Simulation summary

[DFT-PBEsol] tetragonal HfTaCN in P4/mmm: bulk modulus = 315 GPa
[DFT (r2SCAN)] bct indium metal: resistivity times mean free path, ρλ (in the basal plane) = 6.742 10⁻¹⁶ Ω m², resistivity times mean free path, ρλ (along c) = 7.753 10⁻¹⁶ Ω m²
[r2SCAN+D3(BJ)] B1 sodium bromide, +2% [001] uniaxial strain: volume = 26 Å³ per atom; vs lab value: unstrained NaBr (Fm-3m): volume 26.64 Å³/atom (diffraction)
[DFT-PBEsol] wurtzite germanium carbide, +1% equibiaxial strain in (0001): lowest optical phonon at the zone centre (negative if imaginary) = 150.1 cm⁻¹, mean lattice thermal conductivity at 300 K = 217.9 W/(m K), lattice thermal conductivity across the c axis at 300 K = 220.0 W/(m K), lattice thermal conductivity along the c axis at 300 K = 213.7 W/(m K), mean lattice thermal conductivity at 300 K with a single isotope of each element = 760.8 W/(m K)
[DFT-PBEsol] galena (lead sulphide), Pmmn before relaxation: Poisson's ratio (Hill average) = 0.268, longitudinal speed of sound in a polycrystal = 3.672 km/s, transverse speed of sound in a polycrystal = 2.069 km/s, elastic Debye temperature = 232.4 K; vs lab value: Poisson's ratio 0.28 (rock salt, ultrasonic sound velocity), longitudinal speed of sound 3450 m/s (300 K, ultrasonic pulse-echo), transverse speed of sound 1900 m/s (300 K, ultrasonic pulse-echo), Debye temperature 227 K (200 K, calorimetric)
[DFT-PBEsol] monoclinic digallium trisulfide in Cc (remark: without LO-TO splitting): highest zone-center phonon = 392 cm⁻¹; vs lab value: highest zone-centre phonon 411 cm⁻¹ (powder, infrared spectroscopy)
[DFT-PBEsol] bcc elemental rubidium, +1.6% equibiaxial strain in (001) (remark: doubtful: the k-mesh, or the interpolation on it, may be too coarse): volume = 86 Å³ per atom; vs lab value: unstrained Rb (Im-3m): volume 88.70 Å³/atom (90 K, diffraction)
[MACE-MPA-0+D3(BJ) (machine-learned potential)] MgZnTe2 in P-4m2, -1.5% biaxial strain in the (001) plane: energy relative to the unstrained cell = 1.834 meV/atom, mean in-plane stress, positive in tension = -0.649 GPa
[DFT-PBEsol] cubic ordered K0.75Na0.25F in Pm-3m (remark: doubtful: the cell and its end members may not have kept one structure): energy of mixing from NaF and KF in the Fm-3m structure = 47.18 meV/atom
[PBE+D3(BJ)] BN in F-43m: computed smallest direct gap = 8.807 eV; vs lab value: BN (hexagonal (layered), P63/mmc): smallest direct gap 6.42 eV (film, 300 K, photocurrent excitation spectroscopy)
[TPSS] tetragonal Sc2InN3 in I4/mmm, -1.2% [001] uniaxial strain: computed band gap = 0.6 eV
[DFT (LDA)] wurtzite beryllium monoxide in P63mc, at a pressure of 20 GPa: volume = 6 Å³ per atom; vs lab value: BeO (P63mc) at ambient pressure: volume 6.90 Å³/atom (diffraction)
[DFT-PBEsol] tetragonal ordered Sc0.25Ga0.5Al0.25N in P-42m: density = 4.689 g/cm³, mean distance to the nearest neighbour = 1.942 Å, lattice constant a = 4.579 Å, lattice constant c = 4.516 Å, mean distance from the Sc site to its 4 nearest neighbours = 2.055 Å
[DFT (LDA)] tetragonal ScNi2Si2 in I4/mmm: volume = 13 Å³ per atom
[PET-OMAD-S (machine-learned potential)] Zr in Fm-3m: volume = 22 Å³ per atom; vs lab value: Zr (Im-3m): volume 23.72 Å³/atom (diffraction)
[DFT-PBEsol] bcc vanadium metal, +0.5% equibiaxial strain in (001): density of states within about 0.2 eV of the Fermi level = 1.717 states/eV per atom, mean Fermi velocity = 4.075 10⁵ m/s, Drude plasma energy (mean over directions) = 8.384 eV, Drude plasma energy (in the basal plane) = 8.355 eV, Drude plasma energy (along c) = 8.441 eV, resistivity times mean free path, ρλ (mean over directions) = 3.388 10⁻¹⁶ Ω m²; vs lab value: unstrained V (Im-3m): plasma energy 4.92 eV (from infrared Drude fit, optical)
[DFT-PBEsol] rock-salt hafnium(IV) carbide, +3% [001] uniaxial strain: density of states within about 0.2 eV of the Fermi level = 0.146 states/eV per atom, Drude plasma energy (mean over directions) = 3.584 eV, Drude plasma energy (in the basal plane) = 3.573 eV, Drude plasma energy (along c) = 3.606 eV, resistivity times mean free path, ρλ (mean over directions) = 26.93 10⁻¹⁶ Ω m², resistivity times mean free path, ρλ (in the basal plane) = 27.78 10⁻¹⁶ Ω m²
[PET-OMAD-S (machine-learned potential)] cristobalite-type BPO4 in I-4: mean lattice thermal conductivity at 300 K = 46.07 W/(m K), lattice thermal conductivity across the c axis at 300 K = 49.04 W/(m K), lattice thermal conductivity along the c axis at 300 K = 40.12 W/(m K), mean lattice thermal conductivity at 300 K with a single isotope of each element = 46.28 W/(m K)
[DFT-PBEsol] 2H-CuInO2 in P63/mmc: lowest optical phonon at the zone centre (negative if imaginary) = 36.92 cm⁻¹, mean lattice thermal conductivity at 300 K = 25.61 W/(m K), lattice thermal conductivity across the c axis at 300 K = 21.64 W/(m K), lattice thermal conductivity along the c axis at 300 K = 33.55 W/(m K), mean lattice thermal conductivity at 300 K with a single isotope of each element = 26.13 W/(m K)
[PET-MAD-S 1.6 (machine-learned potential)] rhombohedral calcium carbodiimide (CaCN2) in R-3m, +1.5% equibiaxial strain in (0001): energy relative to the unstrained cell = 1.875 meV/atom, mean in-plane stress, positive in tension = 1.308 GPa
[PET-OMAD-S (machine-learned potential)] VMo3N4 in P-6m2: elastic constant C44 = 141.7 GPa, Poisson's ratio (Hill average) = 0.293, longitudinal speed of sound in a polycrystal = 7.938 km/s, transverse speed of sound in a polycrystal = 4.295 km/s, elastic Debye temperature = 673.7 K
[PBE+D3(BJ)] wurtzite cadmium(II) sulfide, +1% equibiaxial strain in (0001): energy relative to the unstrained cell = 1.339 meV/atom, mean in-plane stress, positive in tension = 0.884 GPa
[GW (G0W0 from PBE)] trigonal ScInYN3 in P3m1: computed band gap = 2.0 eV
[DFT-PBEsol] trigonal La2Se2S in P-3m1 (remark: doubtful: it relaxed to a cell whose proportions differ from the given one's by over 8%): electron effective mass = 0.39 electron masses